Computed values

When barium copper sulfur fluoride (BaCuSF) (P4/nmm) is calculated with DFT-LDA, the theoretical min. direct gap is 1.438 eV. Experiment gives it a band gap of 3.2 eV (P4/nmm, 298 K, bulk, undoped).

We ran DFT (PBE) on YScN2 (P3m1) (+3% uniaxial strain along [0001], other dimensions held) (remark: doubtful: the gap is so narrow that the bands may be crossed or inverted) and found that its theoretical min. direct gap is 0.696 eV.

We ran HSE06@PBE on BiAlO3 (R-3) (+2.4% biaxial strain in the (0001) plane, other dimensions held) and found that its theoretical min. direct gap is 4.459 eV.

We ran DFT (PBE) on BeSnS2 (P-6m2) and found that its theoretical min. direct gap is 1.248 eV.

When alarsite (aluminum arsenate) (-1.6% uniaxial strain along [0001]) is calculated with HSE06@PBE, the theoretical min. direct gap is 5.759 eV.

We ran WC on K2AgI3 (P-3m1) and found that its theoretical min. direct gap is 2.412 eV.

When Mg2Hg3Zn3S8 (P3m1) (on the lattice of Cd2Hg3Zn3S8) is calculated with PW91, the theoretical min. direct gap is 0.325 eV.

When rocksalt yttrium nitride (Fm-3m) is calculated with WC (remark: doubtful: the gap is so narrow that the bands may be crossed or inverted), the theoretical min. direct gap is 0.528 eV. Measurements on YN (Fm-3m) find a smallest direct gap of 1.45 eV (powder, optical absorption edge).